Simulation summary

[DFT-r2SCAN] SnTi3C4 [Pm-3m, cubic], (100) face: surface energy = 1.31 J/m2
[r2SCAN+rVV10] PdCuAsSe2 [Cmc21, orthorhombic]: magnetic moment = 0.00 μB/atom
[DFT-r2SCAN] AlBa2Si [Amm2, orthorhombic], (010) face (remark: on (010), N next to Ba, H to Al and Ba): barrier to splitting adsorbed NH3 in r2SCAN = 0.64 eV, transition-state energy for splitting NH3 in r2SCAN = -0.134 eV, energy of NH3's fragments side by side in r2SCAN = -2.01 eV
[r2SCAN+rVV10] orthorhombic MoRb2O4 [Pnma, orthorhombic]: volume = 19.7 Å³/atom [experiment: MoRb2O4 (C2/m): volume 20.24 Å³/atom (diffraction)]
[DFT-r2SCAN] RhAl8Cd15Ag8O32 [I-4, tetragonal]: bulk modulus = 113 GPa
[DFT-r2SCAN] Ni6Lu3Si2 [Im-3m, cubic]: volume = 14.4 Å³/atom
[DFT-r2SCAN] Ni2KS2 [P-3m1, trigonal]: volume = 17.6 Å³/atom [experiment: Ni2KS2 (I4/mmm): volume 18.44 Å³/atom (diffraction)]
[r2SCAN+U ΔSCF, scaled to measurement] LaLuO3 [Pnma]: estimated energy of Ce³⁺'s lowest 4f-5d absorption = 3.84 eV
[the study of a defect (r2SCAN, against HSE06's band edges)] MgB7 [Imma, orthorhombic], Au dopant on a Mg site: defect's formation energy in mid-gap, under the growth that favours it = 2.49 eV
[DFT-r2SCAN] In [I4/mmm, tetragonal]: formation energy = 0.00 eV/atom
[r2SCAN+U] Ti2MnMgO6 [R3, rhombohedral]: shear modulus = 83 GPa, Young's modulus = 215 GPa
[DD-RSH-CAM with spin-orbit coupling] HgAg2SiTeS3 [Cm, monoclinic]: calculated excess of the least direct gap over the band gap by DD-RSH-CAM = 0.21 eV
[DFT-HSE06] TaMg2N3 [Cmc21, orthorhombic]: calculated least direct gap = 4.33 eV, calculated band gap with spin-orbit coupling = 4.14 eV
[DFT-r2SCAN] CoFeP [Pnma, orthorhombic], (001) face: surface energy = 1.98 J/m2
[DFT-r2SCAN] AlPdCa [Pbcm, orthorhombic]: formation energy = -0.76 eV/atom
[r2SCAN+rVV10] SnPO3F [P21/c, monoclinic]: density = 4.14 g/cm³, energy above competing phases = -26 meV/atom, cohesive energy = 5.02 eV/atom
[DFT-r2SCAN] Hf4CN3 [R-3m], interstitial H: binding energy of one added H atom = -1.40 eV, volume that one added H atom takes up = 3.3 Å³, change of the cell's net moment with one H atom added = 0.00 μB
[DFT-r2SCAN] Cu3Au-type Pt3Ni, neutral Ni vacancy: change of the net moment by a vacancy = 1.52 μB
[B3LYP] Al26YP27 [F-43m, cubic]: calculated band gap = 2.98 eV
[DFT-r2SCAN] CoRh3Al10 [P63/mmc], neutral Co vacancy, Co-rich: formation energy = 1.68 eV
[DFT-HSE06] Ba3In2O5Te [P4/mmm]: magnetic moment = 0.00 μB/atom
[DFT-r2SCAN] InMg2AgTe4 [I-42m, tetragonal] (remark: no self-trapped carrier was found): hole self-trapping energy = 0.00 eV
[DFT-r2SCAN] Zn5Ca [P6/mmm, hexagonal], (0001) face (remark: on the CaZn2 side of (0001), next to Ca and Zn): energy of CH4's fragments side by side in r2SCAN = 0.44 eV
[r2SCAN+rVV10] n = 3 Ruddlesden–Popper Ti3Sr4O10: binding energy of a hydrogen-like donor = 2.1 meV, orbital radius of a hydrogen-like donor = 29.1 Å, static permittivity that screens a point charge = 127.8
[r2SCAN+rVV10] Sn2Cu2Sr [C2/m, monoclinic], (100) face: surface energy = 0.96 J/m2
[RPBE] ZrAl8C7 [R-3m], (0001) surface: adsorption energy of C by RPBE = 3.93 eV
[r2SCAN+rVV10] LiAgV2O4F4 [P2/c]: volume = 11.2 Å³/atom [experiment: volume 11.51 Å³/atom (100 K, diffraction)]
[DFT-r2SCAN] Al3Fe5B2 [P4/mbm, tetragonal]: formation energy = -0.16 eV/atom
[DFT-r2SCAN] CuAu-ordered InGaSb2 [P-4m2]: volume = 32.0 Å³/atom
[r2SCAN+rVV10] BaS2 [I4/mcm, tetragonal]: density = 4.09 g/cm³, energy above competing phases = 25 meV/atom, cohesive energy = 4.47 eV/atom [experiment: BaS2 (YbS2 type, C2/c): density 3.84 g/cm³ (single crystal, X-ray density, X-ray diffraction)]
[DFT-r2SCAN] Zn9Pd2Ca [I41/amd, tetragonal]: density = 7.37 g/cm³, energy above competing phases = 14 meV/atom, cohesive energy = 2.31 eV/atom, states at Fermi level = 0.44 per eV per atom
[DFT-r2SCAN] NiTi2B2 [P4/mbm, tetragonal]: shear modulus = 164 GPa, Young's modulus = 396 GPa